When FeNiO2 (C2/m) (-2.25% axial strain in the [010] direction) is calculated with PBEsol, the a is 5.377 Å, the lattice parameter b is 2.777 Å, the unit-cell parameter c is 5.022 Å, the mass density is 6.758 g/cm3, the mean NN distance is 2.070 Å and the shortest Ni–neighbor distance in the first coordination shell is 2.081 Å.
We ran PBE on RhCo2Ni (Pmm2) and found that its formation energy per atom is 0.0 eV per atom.
We ran PBE on α-quartz SiO2 (P3221) and found that its V/N is 13 Å^3/atom. When it is measured, the volume is 13.03 Å³/atom (diffraction).
We ran SCAN on cubic K3Sb (Fm-3m) and found that its calculated energy band gap is 1.3 eV. As measured, it has a band gap of 1.4 eV (cubic, p-type photocathode).
We ran PBE on PdPt2Ni (Pmmm) and found that its net magnetization is 0.4 μB/atom.
When CuAu-ordered Ga2AsSb (P-4m2) (+1.5% uniaxial strain along [001]) is calculated with PBE+D3(BJ), the V/N is 26 Å^3/atom.
When 27R-silicon carbide (+2% isotropic strain within the (0001) plane) is calculated with Tersoff (force field), the V/N is 10 Å^3/atom. Measurements on unstrained SiC (27-layer polytype, R3m) find a volume of 10.34 Å³/atom (diffraction).
When B1 yttrium nitride is calculated with PBE, the V/N is 15 Å^3/atom. In experiments on YN (Fm-3m), the volume is 14.65 Å³/atom (diffraction).
When Pd6ZnBBi (P-6) is calculated with r2SCAN, the V/N is 15 Å^3/atom.
We ran RPBE+D3 on Zn2Sn2Se3Te3 (Cm) (remark: doubtful) and found that its density of electronic states g(E) within roughly 0.2 eV on either side of the Fermi level is 0.352 states/eV per atom.
We ran r2SCAN on ordered Hg0.5Zn0.5S (Cm) and found that its shortest Hg–neighbor distance in the first coordination shell is 2.513 Å and its maximum distance from Hg to its first-shell neighbors is 2.560 Å.
We ran LAK on Li2NbOsO6 (R3) and found that its density of electronic states g(E) within roughly 0.2 eV on either side of the Fermi level is 0.664 states/eV per atom and its maximum spin magnetic moment on a single atom is 0.000 μ_B.
When Rb4GeS4 (P-43m) (-1.5% biaxial strain in the (001) plane) is calculated with SevenNet-0 (machine-learned potential), the V/N is 34 Å^3/atom.
We ran HSE03 on wurtzite AlP (P63mc) and found that its calculated minimum direct energy gap is 2.967 eV. Experimentally, AlP (F-43m) has a smallest direct gap of 3.62 eV.
We ran BLYP on BaSr2Cl6 (P-6) (-4.5% isotropic strain within the (0001) plane) (remark: doubtful) and found that its orientationally averaged effective hole mass (harmonic average) is 1.311 mₑ.
When rock-salt strontium oxide (-2% axial strain in the [001] direction) is calculated with SCAN, the V/N is 17 Å^3/atom. Experimentally, unstrained SrO (Fm-3m) has a volume of 17.19 Å³/atom (298 K, diffraction).
When Cd2BeS2Se (Imm2) is calculated with PET-MAD-S 1.6 (machine-learned potential), the lowest zone-centre optic mode frequency (negative when imaginary) is 57.08 1/cm.
We ran PBE+D3(BJ) on α-sodium disulfide and found that its formation energy per atom is -1.0 eV per atom. In experiments on NaS (P-62m), the formation enthalpy is -201.3 kJ/mol (298 K).
We ran PBE+D3(BJ) on rock-salt silver chloride (initial space group P21/m) and found that its V/N is 21 Å^3/atom. As measured, it has a volume of 21.33 Å³/atom (diffraction).
We ran PBEsol on Mo2Si3C5 (P3m1) and found that its mass density is 4.957 g/cm3, its mean NN distance is 1.916 Å, its a is 3.088 Å, its unit-cell parameter c is 13.63 Å and its average Mo-site bond length (4 nearest neighbors) is 2.037 Å.
When Nb2CSb MAX phase is calculated with r2SCAN, the density of electronic states g(E) within roughly 0.2 eV on either side of the Fermi level is 0.511 states/eV per atom.
When Ge2SiN4 (R3m) is calculated with revPBE (remark: doubtful: it includes the strain energy of another functional's geometry), the formation energy per atom is -0.2 eV per atom.
When barium hafnium sulfide (BaHfS3) (P3m1) is calculated with PBEsol, the K0 is 68 GPa.
We ran r2SCAN on a free-standing 2D crystal of TiSnS4 (at the lattice parameters of ZrSnS4) and found that its calculated energy band gap is 0.5 eV.
We ran HSE06 on zirconium nitride fluoride (ZrNF) (F-43m) and found that its calculated minimum direct energy gap is 5.257 eV.
We ran GFN1-xTB (tight binding) on gallium phosphide (GaP) (Fm-3m) (at the lattice parameters of InP) and found that its K0 is 58 GPa. When unstrained GaP (cubic, F-43m) is measured, the bulk modulus is 89 GPa.
When In2GeSnO7 (Cm) is calculated with PBEsol, the orientationally averaged effective hole mass (harmonic average) is 2.041 mₑ.
We ran PBE+D3(BJ) on cadmium sulfide (CdS) (P63mc) and found that its orientationally averaged effective hole mass (harmonic average) is 0.306 mₑ. In the lab, CdS (wurtzite, P63mc) shows a hole mass of 0.8 m_e.
When yttrium tantalate (YTaO4) (P-4m2) is calculated with GW (G0W0@PBE), the calculated minimum direct energy gap is 4.231 eV. Measurements on YTaO4 (C2/c) find a band gap of 5.0 eV (transmittance).
We ran MACE-MPA-0 (machine-learned potential) on YGa2 (P6/mmm) (remark: without LO-TO splitting) and found that its top zone-centre optical mode is 256 1/cm.
When Li2GaVO4 (C2/m) (at the lattice parameters of Li2GaAlO4) is calculated with PBEsol, the density of electronic states g(E) within roughly 0.2 eV on either side of the Fermi level is 0.347 states/eV per atom, the spin polarization around the Fermi energy is 99.93 % and the maximum spin magnetic moment on a single atom is 1.437 μ_B.
When PtCoNi2Si8 (R3m) (at a pressure of 6 GPa) is calculated with PBE, the V/N is 13 Å^3/atom.